Computed values

HfTe4Th (space group No. 10) by r2SCAN+rVV10 => theoretical density 7.23 g/cm^3, decomposition energy ΔEd (compound minus competing phases) 76 meV/atom, E_coh 4.97 eV per atom
double perovskite Ba2CaIrO6 by r2SCAN+rVV10 => atomic volume 14 Å3/atom; vs experiment: volume 14.63 Å³/atom (298 K, diffraction)
BCl4K (space group No. 31) by PBE => theoretical smallest valence-to-conduction band separation at the same k-point 5.73 eV
Fe2Ga2S5 (space group No. 164) by r2SCAN+rVV10 => atomic volume 19 Å3/atom
MnO (space group P-6m2) by r2SCAN+U => theoretical density 5.35 g/cm^3, decomposition energy ΔEd (compound minus competing phases) 82 meV/atom; vs experiment: MnO (manganosite, Fm-3m): density 5.36 g/cm³ (specific gravity of mineral)
ordered VSe0.25S0.75 (space group No. 25) by r²SCAN => atomic volume 16 Å3/atom
Co3F8 (space group Cmmm) by PBE0 => PBE0 band gap 2.74 eV
B4FeU (space group No. 55) by r²SCAN => atomic volume 10 Å3/atom
F4FeLi (space group No. 152) by r2SCAN+U (remark: the magnetic order is undecided) => highest magnetic moment on any atom 3.89 Bohr magnetons, spontaneous magnetization 0.66 T, magnetic energy difference ΔE = E_other − EFM (lowest-energy other order) 0.0 meV per magnetic atom
BiK2LaTe4 (space group No. 10) by r²SCAN => average electron effective mass 0.31 m₀
AlAsCa2FeO3 (space group No. 129) by r²SCAN => highest magnetic moment on any atom 2.76 Bohr magnetons, spontaneous magnetization 0.00 T, modulus of the electron spin polarization P(EF) 0.0 %, magnetic energy difference ΔE = E_other − EFM (lowest-energy other order) -158 meV per magnetic atom
Ge4K2Mg (space group No. 216) by r²SCAN => magnetic moment per atom 0.0 μB per atom
β-GaHO2 by r²SCAN => formation energy per atom -1.7 eV per atom; vs experiment: GaHO2 (Pnma): formation enthalpy -705.1 kJ/mol (powder, from solubility measurements and heat-capacity entropy)
La3ZnAlS7 (space group P63) by HSE06 => theoretical smallest valence-to-conduction band separation at the same k-point 3.49 eV, theoretical density 4.38 g/cm^3, decomposition energy ΔEd (compound minus competing phases) 19 meV/atom
ScTiFe4 (space group F-43m) by r²SCAN => formation energy per atom -0.2 eV per atom
CrLiMn3O8 (space group No. 160) by r2SCAN+U => theoretical density 4.31 g/cm^3, decomposition energy ΔEd (compound minus competing phases) 25 meV/atom